crystal & symmetry & case & theory & result & expt. \\
\hline
AlGaN$_2$ & Pmc2$_1$, orthorhombic & -3% isotropic strain within the (001) plane & DFT-LDA & calculated E$_g$^dir 3.159 eV & - \\
AlAs$_3$Ga$_3$P & R3m, rhombohedral & -2.4% isotropic strain within the (11$\bar{2}$0) plane & hybrid DFT (HSE06) & calculated E$_g$^dir 1.754 eV; strain energy 13.86 meV/atom; mean in-plane stress σ$_∥$ (positive = tensile) -4.238 GPa & - \\
AlIn$_3$P$_4$ & R3m, rhombohedral & +1.5% [11$\bar{2}$0]/[0001] shear strain & DD-PBE0 & calculated E$_g$^dir 1.725 eV & AlIn3P4 (alloy, P63mc): band gap 2.05 eV (nanostructure, 300 K, cathodoluminescence) \\
stannite-type Cu$_2$HgS$_4$Sn & - & +2% axial strain along [110] at fixed cross-section & HISS & calculated E$_g$^dir 1.305 eV; strain energy 3.201 meV/atom; longitudinal stress in uniaxial tension (+) or compression (−) 2.411 GPa & unstrained Cu2HgS4Sn (I-42m): band gap 0.9 eV (powder, diffuse reflectance) \\
GeSi4C5 & I-4 & - & HLE17 & calculated E$_g$^dir 2.907 eV & - \\
CGa$_2$S & P$\bar{4}$m2, tetragonal & - & TASK & calculated E$_g$^dir 2.505 eV & - \\
Al$_2$Ga$_2$InSb$_5$ & I$\bar{4}$m2, tetragonal & - & hybrid DFT (HSE06) & calculated E$_g$^dir 0.966 eV & - \\
GaLuSSe$_2$TeZn & P1, triclinic & - & HISS & calculated E$_g$^dir 3.291 eV; hole effective mass m$_h$* harmonically averaged over directions 0.516 m_e; G$_{Hill}$ 11.04 GPa; Hill-averaged Young's modulus 29.12 GPa; Poisson's ratio ν$_H$ in the Hill approximation 0.318; polycrystalline longitudinal sound velocity 2.768 km s⁻¹ & - \\